{"compound": "CsHgBiF₆", "space_group": "P312", "method": "r2SCAN+SOC", "calculated band gap [eV]": 3.70}
{"compound": "γ-Si3N4", "space_group": "Fd-3m", "system": "+4.5% uniaxial strain along [111], other dimensions held", "method": "DD-r2SCANH", "calculated band gap [eV]": 4.88, "experimental value": "unstrained Si3N4 (Fd-3m): band gap = 5.05 eV"}
{"compound": "HfPtSi", "space_group": "F-43m", "system": "at 5 GPa", "method": "SCAN+rVV10", "calculated band gap [eV]": 1.69}
{"compound": "MnNi₃", "space_group": "R3̄m", "method": "r2SCAN+rVV10", "calculated band gap [eV]": 0.00, "experimental value": "MnNi3 (ordered fcc, Pm-3m): band gap = 0 eV (metallic, no gap)"}
{"compound": "TiVMoSnS₈", "space_group": "P2/m", "method": "HSE06+D3(BJ)", "calculated band gap [eV]": 0.00}
{"compound": "Ba2ZnCd3Al2Si2", "space_group": "C2", "method": "DFT (PBEsol)", "calculated band gap [eV]": 0.00}
{"compound": "GaAl₂P₃", "space_group": "P3m1", "method": "hybrid DFT (HSE06)", "calculated band gap [eV]": 2.26}
{"compound": "IrRhAl₂", "space_group": "Fm3̄m", "method": "PBEsol+DMFT", "calculated band gap [eV]": 0.00}
{"compound": "TiAuIn", "space_group": "F4̄3m", "system": "(001) biaxial strain, ε = +3%", "method": "r2SCAN0", "calculated band gap [eV]": 1.32}
{"compound": "Ba₂CuO₃", "space_group": "Immm", "method": "DFT-LDA", "calculated band gap [eV]": 0.00}
{"compound": "hexagonal InGaO₃", "system": "sheared by +0.75% between the [0001] and [112̄0] axes", "method": "optB88-vdW", "calculated band gap [eV]": 1.59, "experimental value": "unstrained InGaO3 (β-Ga2O3 type, C2/m): band gap = 3.3 eV (approximate)"}
{"compound": "Co₄Al₂InGe", "space_group": "Pmmm", "method": "DFT (r2SCAN)", "calculated band gap [eV]": 0.00}
{"compound": "Fr₂MoOCl₅", "space_group": "I4mm", "method": "hybrid DFT (HSE06)", "calculated band gap [eV]": 2.73}
{"compound": "spinel nickel orthogermanate", "system": "under 8 GPa pressure", "method": "hybrid DFT (HSE06)", "calculated band gap [eV]": 3.95}
{"compound": "rhombohedral perovskite lanthanum aluminium oxide", "system": "(101̄0) biaxial strain, ε = +0.8%", "method": "hybrid DFT (HSE06)", "calculated band gap [eV]": 5.11, "experimental value": "unstrained LaAlO3 (R-3c): band gap = 5.6 eV (single crystal, optical measurement)"}
{"compound": "Ca2MgRh2", "space_group": "Immm", "method": "DFT (PBEsol)", "calculated band gap [eV]": 0.00}